Calculations on body-centered cubic palladium with PET-MAD-S 1.6 (machine-learned potential) yield a volume per atom of 15.1 A^3/atom. In the lab, Pd (Fm-3m) shows a volume of 14.75 Å³/atom (diffraction).
Calculations on wurtzite zinc telluride in No. 186 with Stillinger-Weber (force field) yield a volume per atom of 28.4 A^3/atom. When it is measured, the volume is 27.59 Å³/atom (diffraction).
With PET-OMat-S (machine-learned potential), we obtain for CoFe in No. 65 (+3% [100] uniaxial strain) a volume per atom of 11.5 A^3/atom. In the lab, unstrained CoFe (Pm-3m) shows a volume of 11.66 Å³/atom (diffraction).
With vdW-DF-C09, we obtain for NaLaMoO5 in No. 129 (pressure: 3 GPa) a volume per atom of 14.3 A^3/atom.
With PBE, we obtain for Sm2NiAlO6 in No. 123 (pressure: 4.5 GPa) a volume per atom of 10.5 A^3/atom.
Calculations on TiWTa2 in No. 12 (C2/m-ordered, unlike-pair fraction 67%) with EAM (force field) yield a volume per atom of 17.3 A^3/atom.
Calculations on Pd3Cu3Sn2 in No. 166 (pressure: 8 GPa) with r2SCAN yield a volume per atom of 14.4 A^3/atom.
With GFN1-xTB (tight binding), we obtain for B5P3As2 in No. 160 (+1.5% [0001] uniaxial strain) a volume per atom of 12.5 A^3/atom.
Calculations on Cd4Se3Te in No. 156 with PBE yield a volume per atom of 31.4 A^3/atom.
Calculations on barium iron niobate in No. 123 with MACE-MPA-0 (machine-learned potential) (remark: not the ground state) yield a volume per atom of 14.0 A^3/atom.
With CHGNet 0.3.0 (machine-learned potential), we obtain for Ba2SnPbO6 in No. 225 (+0.8% (110) biaxial strain) a volume per atom of 15.8 A^3/atom.
Calculations on Ge2STe in No. 123 with r2SCAN yield a volume per atom of 23.3 A^3/atom.
Calculations on SiGe in P-3m1 (+1.6% biaxial strain in the (11-20) plane) with PET-OMat-S (machine-learned potential) yield a volume per atom of 22.5 A^3/atom.
With PBE, we obtain for ZrSiC2 in No. 8 (pressure: 1.5 GPa) a volume per atom of 12.2 A^3/atom.
With PBEsol, we obtain for CsKGe2Cl6 in P4/mmm a volume per atom of 27.6 A^3/atom.
With PET-OMat-S+D3(BJ) (machine-learned potential), we obtain for InGa3Te4 in No. 156 a volume per atom of 31.0 A^3/atom.
Calculations on hcp calcium (starting from the Cmcm structure) with MEAM (force field) yield a volume per atom of 43.5 A^3/atom. When Ca (Fm-3m) is measured, the volume is 43.63 Å³/atom (299 K, diffraction).
Calculations on Sn3ZnO4 in No. 160 (pressure: 1 GPa) with rev-vdW-DF2 yield a volume per atom of 16.7 A^3/atom.
Calculations on Sc2InGaN4 in No. 11 (-1.6% (001) biaxial strain) with PBEsol yield a volume per atom of 10.8 A^3/atom.
Calculations on GeSi7 in No. 25 (pressure: 1 GPa) with GFN1-xTB (tight binding) yield a volume per atom of 22.0 A^3/atom.
Calculations on Sn4C3Ge in No. 156 (-2.4% (11-20) biaxial strain) with LDA yield a volume per atom of 17.2 A^3/atom.
Calculations on Sc3AlN4 in No. 215 (+1.5% [110] uniaxial strain) with SevenNet-0+D3(BJ) (machine-learned potential) yield a volume per atom of 13.3 A^3/atom.
Calculations on alpha-quartz silica with PET-MAD-S 1.6 (machine-learned potential) yield a volume per atom of 12.6 A^3/atom. When it is measured, the volume is 12.58 Å³/atom (298 K, diffraction).
Calculations on NaCl-type lanthanum monotelluride with PBE+D3 yield a volume per atom of 33.3 A^3/atom. When LaTe (Fm-3m) is measured, the volume is 33.11 Å³/atom (diffraction).